Simulation summary

Co2 Li3 O11 P3 (P1) by DFT-r2SCAN => maximum atomic magnetic moment μ_max 2.61 Bohr magnetons, saturation magnetization 0.00 T, energy of the lowest non-ferromagnetic order relative to the ferromagnetic state -2 meV per magnetic atom
AIS (I-4m2) by DFT-PBE => volume per atom 69.9 A^3/atom; vs lab value: AgInS2 (R-3m): volume = 19.76 Å³/atom (diffraction)